With GGA-PBEsol, we obtain for the (100) surface of AuPS4 (space group I-4) (13.1 Å film) an electron affinity of 5.02 eV.
With GGA-PBEsol, we obtain for the (100) surface of YSc2InN4 (space group I-4m2) (11.5 Å film) an electron affinity of 2.79 eV.
With LDA, we obtain for neutral v_Te (next to 1 Bi and 2 Sb) in a sheet of BiSbTe₃ (20-atom cell) (remark: doubtful) an electron affinity of 4.57 eV.
With GGA-PBEsol, we obtain for a (001)-oriented surface of SnGeO₄ (space group P2₁/c) (7.4 Å film) an electron affinity of 6.48 eV.
Calculations on a (001)-oriented surface of rock salt thallous bromide (16.9 Å film) with GGA-PBE yield an electron affinity of 2.95 eV.
Calculations on the (010) surface of Ge5S2Te3 (space group Cm) (4.0 Å film) with HSE06@PBE yield an electron affinity of 3.31 eV.
When GaSe (phase not stated) is measured, the electron affinity is 3.35 eV. With HSE06@PBE, we obtain for a sheet of beta-gallium monoselenide (1 layer) an electron affinity of 3.45 eV.
When BN (cubic, F-43m) is measured, the electron affinity is -0.3 eV. With rSCAN, we obtain for a sheet of boron nitride (BN) (space group P6̄m2) (4 layers) (remark: doubtful) an electron affinity of 1.31 eV.
Measurements on SiC (6H, P63mc) find an electron affinity of 3.3 eV. Calculations on a sheet of carborundum (SiC) (space group P6̄m2) (1 layer) with LDA yield an electron affinity of 2.81 eV.
Experiment gives GaN (wurtzite, P63mc) an electron affinity of 4.2 eV. Calculations on a (110)-oriented surface of zinc blende gallium mononitride (9.5 Å film) with LDA yield an electron affinity of 4.49 eV.
Calculations on a (010)-oriented surface of Zn₃S₂Se (space group Imm2) (17.3 Å film) with optB88-vdW yield an electron affinity of 4.12 eV.
With GGA-PBE, we obtain for a (100)-oriented surface of dilithium cyanamide (Li₂CN₂) (space group I4/mmm) (3.7 Å film) an electron affinity of 1.42 eV.
Calculations on a (111)-oriented surface of cubic cesium hexabromostannate(IV) (6.2 Å film) with GGA-PBEsol yield an electron affinity of 4.52 eV.
Calculations on a (100)-oriented surface of ZnMgSr₄N₄ (space group Cmmm) (10.8 Å film) with r²SCAN yield an electron affinity of 2.65 eV.
Calculations on a (110)-oriented surface of zinc blende magnesium selenide (6.3 Å film) with GGA-PBEsol yield an electron affinity of 3.36 eV.
When SrTe (Fm-3m) is measured, the electron affinity is 2.4 eV (temperature dependence of conductivity and thermionic emission). With GGA-PBEsol, we obtain for a (110)-oriented surface of rock salt strontium monotelluride (space group Fm3̄m) (7.0 Å film) an electron affinity of 2.82 eV.
Experiment gives CdS (P63mc) an electron affinity of 4.5 eV (n-type). Calculations on a (110)-oriented surface of zinc blende cadmium(II) sulfide (12.4 Å film) with PBE+D3 yield an electron affinity of 4.22 eV.
With PBEsol+D3(BJ), we obtain for a sheet of Bi3Sb3Se5S4 an electron affinity of 5.18 eV.
With PBE+rVV10L, we obtain for a sheet of Zn2PBr (space group R3m) (2 layers) an electron affinity of 4.06 eV.
With GGA-PBE, we obtain for a (112̄0)-oriented surface of InNaS₂ (space group R3̄m) (3.8 Å film) an electron affinity of 3.29 eV.
With LAK, we obtain for a (11-20) film of aluminium antimonide (AlSb) (about 11 Å thick) an electron affinity of 3.66 eV.
With r²SCAN, we obtain for a (110) film of caesium iodide (CsI) (about 10 Å thick, with Tl for the outermost Cs) an electron affinity of 3.69 eV.
Calculations on a sheet of aluminum trichloride (AlCl₃) (space group C2/m) (5 layers) with r²SCAN+rVV10 yield an electron affinity of 2.29 eV.
Calculations on a (111)-oriented surface of antifluorite dilithium telluride (space group Fm3̄m) (7.4 Å film) with LDA yield an electron affinity of 1.81 eV.
With GGA-PBEsol, we obtain for the (010) surface of Au2O3 (space group Fdd2) (6.4 Å film) an electron affinity of 6.42 eV.
Experimentally, LiI (Fm-3m) has an electron affinity of 1.4 eV. Calculations on a (001)-oriented surface of cubic lithium iodide (14.8 Å film) with RPBE yield an electron affinity of 1.27 eV.
Calculations on a sheet of As₄P₃I₃ with GGA-PBEsol (remark: doubtful) yield an electron affinity of 4.79 eV.
Calculations on a (010)-oriented surface of Ge₄S₂SeTe (space group Cm) (5.9 Å film) with GGA-PBEsol yield an electron affinity of 4.23 eV.
Calculations on a (112̄0)-oriented surface of Zn₂CdMgS₄ (space group P3m1) (9.9 Å film) with GGA-PBE yield an electron affinity of 3.79 eV.
Calculations on a (110)-oriented surface of InSc₄N₅ (space group I4/mmm) (6.8 Å film) with GGA-PBE yield an electron affinity of 2.80 eV.
When MgO (Fm-3m) is measured, the electron affinity is 1 eV. With GGA-PBEsol, we obtain for a (112̄0)-oriented surface of B4 magnesium monoxide (5.0 Å film) an electron affinity of 2.63 eV.
Calculations on a (100)-oriented surface of orthorhombic lanthanum lutetium oxide (5.9 Å film) with LDA yield an electron affinity of 2.54 eV.